Calculated properties

Calculations on V4Rh [#12] with hybrid DFT (HSE06) yield a lowest optical phonon at the zone centre (negative if imaginary) of 151.3 cm⁻¹.
With DFT (PBEsol), we obtain for VWP2 [#44] a formation energy of -0.7 eV per atom.
With DFT (r2SCAN), we obtain for titanium(III) nitride [#187] (lattice parameters set to MoN values) (remark: without LO-TO splitting) a highest zone-center phonon frequency of 452 cm⁻¹.
Calculations on Rb2NaTa3O9 [#164] with DFT (PBEsol) yield a mean electron effective mass of 0.39 electron masses.
Measurements on Ti2Ni (Fd-3m) find a volume of 15.11 Å³/atom (diffraction). With DFT (r2SCAN), we obtain for Ti2Ni [#139] a volume of 14 Å³ per atom.
Calculations on PbAgO2 [#123] with RPA@r²SCAN (remark: doubtful: it includes the strain energy of another functional's geometry) yield a formation energy of -0.5 eV per atom.
Calculations on GeSiO4 [#20] with DFT (PBEsol) yield a lowest optical phonon at the zone centre (negative if imaginary) of 58.96 cm⁻¹.
With hybrid DFT (HSE06), we obtain for Hf3NbCN3 [#38] a formation energy of -1.5 eV per atom.
Calculations on ZrPtO4 [#109] (lattice parameters set to TiPtO4 values) with DFT (PBEsol) yield a calculated band gap of 1.4 eV.
With optPBE-vdW, we obtain for Hf3Se [#63] a calculated band gap of 0.0 eV.
Calculations on Ba2SnBiO6 [#225] with DFT (PBEsol) (remark: without LO-TO splitting) yield a highest zone-center phonon frequency of 653 cm⁻¹.
Calculations on CsBa2O6At [#148] with optB86b-vdW yield a mean electron effective mass of 0.71 electron masses.
With r²SCAN+D3(BJ)-ATM, we obtain for Fr2PI4Br [#107] a formation energy of -1.2 eV per atom.
With DFT (PBEsol), we obtain for In4Ga2N3As3 [#156] a lowest optical phonon at the zone centre (negative if imaginary) of 23.80 cm⁻¹.
Calculations on HfRh2Ga [#139] with PET-OMat-S (machine-learned potential) yield a bulk modulus of 188 GPa.
With PET-OMAD-S (machine-learned potential), we obtain for SrCa4CdS6 [#12] (lattice parameters set to SrCa4CdSe6 values) (remark: without LO-TO splitting) a highest zone-center phonon frequency of 228 cm⁻¹.